VRuPtAu (space group Pmmm) by rev-vdW-DF2 → net spin moment 0.1 μ_B/atom
barium palladium arsenide (Ba3PdAs4) (space group #71) by HSE06 hybrid DFT → lowest q = 0 optical phonon frequency ν_opt (minus sign if imaginary) 53.75 cm-1
SnO2 (space group P3221) by LDA+U → atomic volume 14 Å³ per atom; vs measured: SnO2 (P42/mnm): volume 11.92 Å³/atom (diffraction)
strontium cadmium antimonide (Sr2CdSb2) (space group #36) by revM11 → calculated E_gap 5.1 eV